DFT results

r2SCAN+rVV10 run on Zr3As (P42/n) finished: bulk elastic modulus = 126 GPa
DFT-r2SCAN run on cubic manganese (#225), non-spin-polarized finished: mean atomic volume = 10.4 Å3/atom; vs experiment: Mn (I-43m): volume 12.20 Å³/atom (diffraction)